Compound, Space group, System, Method, Remark, Result, experiment
Mg2Cu3SbO6, R-3c, -0.8% biaxial strain in the (10-10) plane, PBEsol, -, V/N 12 Å³ per atom, -
ordered Mn₈Si₀.₅Ge₀.₅, C2/m, -, AM05, -, heat of formation -0.1 eV atom⁻¹, -
InMo, P4/nmm, -, r2SCAN, -, "near-Fermi-level density of states (DOS, window half-width ≈ 0.2 eV) 0.451 states/eV per atom", -
Hf₂FeIn, P4/mmm, -, WC, -, "near-Fermi-level density of states (DOS, window half-width ≈ 0.2 eV) 0.726 states/eV per atom; ⟨v_F⟩ 3.221 10⁵ m/s; spin polarization ratio near the Fermi energy 26.00 %; maximum local spin moment 0.907 Bohr magnetons", -
V₄Fe₅Ga, P4/mmm, -, WC, -, V/N 12 Å³ per atom, -
U2Co3Si, P63/mmc, -, PBEsol, -, V/N 14 Å³ per atom, -
Ti₂Zr₂O, P4/mmm, -, PBEsol, -, V/N 16 Å³ per atom, -
Cs₃OsS₄, I4/mmm, -, r2SCAN, -, heat of formation -0.7 eV atom⁻¹, -
La₃RuSn, Fmmm, -, r²SCAN-L, doubtful: it includes the strain energy of another functional's geometry, heat of formation -0.5 eV atom⁻¹, -
ordered Cu₂GeTe₀.₅S₀.₅Se₂, Cm, (010) in-plane biaxial strain of -2%, PET-OMat-S (machine-learned potential), -, strain energy 5.771 meV per atom; half-trace of the in-plane stress tensor (compression negative) -2.045 GPa, -
Cs₂CdClI₃, Immm, -, HSE06, doubtful, directionally averaged hole effective mass (harmonic mean) 1.438 m₀, -
anatase-type tin(IV) oxide, -, -, MS-B86bl, -, V/N 14 Å³ per atom, SnO2 (P42/mnm): volume 11.92 Å³/atom (diffraction)
SnGe₄Pb₇, P3m1, -, PET-MAD-S 1.6 (machine-learned potential), without LO-TO splitting, ω_max(Γ) 212 cm⁻¹, -
NbV₃, P4/nmm, in the unit cell of HfV₃, r2SCAN, -, "near-Fermi-level density of states (DOS, window half-width ≈ 0.2 eV) 1.615 states/eV per atom", -
HgInSbSe, R3m, -, LDA, doubtful: it includes the strain energy of another functional's geometry, heat of formation -0.2 eV atom⁻¹, -
2H-stannic sulfide, -, applied [11̄00]–[112̄0] shear of +1.2%, TASK, -, conduction-band effective mass 0.50 m₀, -
ordered AlSe₀.₅S₀.₅, -, "2D sheet, in the unit cell of Ga₂SeS", GLLB-SC, -, conduction-band effective mass 0.58 m₀, -
NbCu₃Al₈, C222, at p = 12 GPa, WC, -, "near-Fermi-level density of states (DOS, window half-width ≈ 0.4 eV) 0.330 states/eV per atom", -
SrAgTeBr, P4/nmm, in the unit cell of SrAgTeCl, PBEsol, -, bulk modulus K 50 GPa, -
NaLi3O4, P-1, P-1 order with 56% unlike pairs, HSE06+BSE, "doubtful: the cells may differ in a second way, such as a distortion that only some of them made, so their differences needn't come from the stated change", binding energy of the first direct exciton 3.178 eV, -
MnCoPd₂Ni₂, P2/m, "+1.5% [010] uniaxial strain, lateral dimensions fixed", HSE06, doubtful, "strain energy 2.063 meV per atom; uniaxial stress (+ tensile, − compressive) 3.110 GPa", -
iron disilicide, Cmce, at p = 4 GPa, HSE06, -, calculated energy band gap 1.7 eV, "FeSi2 (β, Cmce) at ambient pressure: band gap 0.85 eV (direct, approximate)"
Cs3NbO4, Imm2, -, vdW-DF, -, calculated E_g (direct) 3.396 eV, -
BaIr, R-3m, -, MACE-MPA-0 (machine-learned potential), -, heat of formation -0.2 eV atom⁻¹, -